With r2SCAN meta-GGA, we obtain for CaMgRhH₆ (F-43m, cubic) a ρ of 3.51 g/cc, a formation energy with respect to competing phases of 64 meV atom⁻¹, a cohesive energy of 3.02 eV per atom and an electronic DOS g(EF) of 0.20 per eV per atom.
With a learned potential, harmonic, on a structure that the potential relaxed and DFT didn't, we obtain for Na₃VO₄ (Pnma, orthorhombic) a frequency of the softest zone-centre optic mode with a machine-learning interatomic potential (negative when imaginary) of 36 cm^-1, a highest zone-centre mode wavenumber from an ML force field neglecting LO/TO splitting of 902 cm^-1, a lowest phonon frequency at cell-doubling wavevectors from a machine-learning potential (negative if imaginary) of 26 cm^-1, a frequency of the most unstable phonon mode with a machine-learned interatomic potential (negative, or 0 if all modes are stable) of 0 cm^-1, a highest phonon wavenumber calculated with a machine-learning force field of 914 cm^-1 and a first moment of the normalised phonon DOS from a machine-learned potential of 338 cm^-1.
Calculations on TaCdPbSb (P4/nmm, tetragonal) with linear response in PBEsol yield an electron-phonon coupling constant λ of 0.63.
Calculations on CsPt4P2 (Cmmm) with DFT (PBEsol) yield a ρ(300 K) for 8 nm × 8 nm wire of 45.9 uOhm cm.
With rev-vdW-DF2, we obtain for KBa3F6 (R-3m) a computed Eg of 0.00 eV.
With r2SCAN+rVV10, we obtain for CaNiOsSi₂ (I-4m2, tetragonal) a ρ of 7.22 g/cc, a formation energy with respect to competing phases of -29 meV atom⁻¹, a cohesive energy of 5.71 eV per atom and an electronic DOS g(EF) of 0.30 per eV per atom.
Calculations on Cu₂Zr₅Te₁₂ (P-3m1, trigonal) with DFT (PBEsol) yield an E_f of -0.68 eV per atom.
Calculations on orthorhombic AgAlO₂ with r2SCAN meta-GGA yield a CBM effective mass of 0.39 m_e.
With r2SCAN+rVV10, from the Fermi surface, we obtain for PdGaO₂ (R-3m, rhombohedral) a direction-averaged plasma frequency of 3.90 eV.
With vdW-DF3-opt2, we obtain for InSnSeBr (Pmn2₁, orthorhombic) a ρ of 5.60 g/cc and a formation energy with respect to competing phases of 7 meV atom⁻¹.
Calculations on LiCa2N (P-3m1) with r2SCAN meta-GGA yield an E_f of -0.64 eV per atom.
Calculations on MgMoAs₂ (P6₃/mmc, hexagonal) with HSE06 with spin-orbit coupling yield an offset of the lowest direct bandgap above the fundamental bandgap (HSE06 hybrid functional with spin–orbit interaction) of 0.80 eV and a HSE06 band gap reduction due to spin-orbit coupling of 0.01 eV.
Calculations on Cs₂YInH₆ (Fm-3m, cubic) with HSE06 hybrid DFT yield a volume per atom of 21.9 A^3/atom.
Calculations on ZrBeSi (P-6m2, hexagonal) with DFT (PBEsol) yield an intrinsic resistivity at 300 K of 12.5 uOhm cm.
With r2SCAN meta-GGA, we obtain for LiCo₂As₂ (I4/mmm, tetragonal) a volume per atom of 14.8 A^3/atom.
With HSE06 hybrid DFT, we obtain for LiAlO2 (I41/amd) a volume per atom of 7.7 A^3/atom. Experimentally, LiAlO2 (P41212) has a volume of 10.43 Å³/atom (345 K, diffraction).